Simulation summary

Crystal  Space group  System  lab value  Theory  Remark  Computed band gap [eV]
Al₅GaWO₁₂  P1  -  -  PBE  -  3.03
Al₂TeSe  R3m  -  -  HSE06  -  1.56
Y₄MgZnSe₈  F4̄3m  P = 2 GPa  -  PBE0@PBE  -  2.23
Pb₂SnGeF₈  P4mm  constrained to the Ca₂SnGeF₈ lattice  -  LDA  -  3.24
HfZrO4  I41/a  -  -  PBE  -  4.35
CdZn₅SeTe₅  P3m1  -  -  HSE06@PBE  -  1.21
MnHg₂S₃  I4̄m2  (100) biaxial strain, ε∥ = +1.5%, ε⊥ = 0  -  PBE  -  0.35
LiNaClBr  R3m  +3% biaxial strain in the (0001) plane  -  PBEsol  -  4.50
Ca₂NF  P3̄m1  -  -  GW (G0W0 from PBEsol)  -  2.50
SnSi₂C₃  Cm  biaxial ε∥ = +0.75%, (001) plane  -  WC  -  0.87
Ba₂OTe  R3̄m  -  Ba2OTe (P4/nmm): optical gap 2.93 eV (for light polarised perpendicular to c, at an unstated temperature, by optical absorption, on a thin flake of a single crystal)  GW (G0W0 from PBE)  -  2.09
Hg2Cd2S3Se  P3m1  -1.5% biaxial strain in the (11-20) plane  -  r2SCAN  doubtful: the gap is so narrow that the bands may be crossed or inverted  0.14